In experiments on unstrained VO2 (Pnma), the volume is 11.21 Å³/atom (diffraction). paramontroseite VO2 (+2% uniaxial strain along [001]) was studied in r²SCAN, where its volume equals 10.6 Å³ per atom.
kesterite-type Cu2ZnGeS4 was studied in r²SCAN, where its volume equals 18.5 Å³ per atom.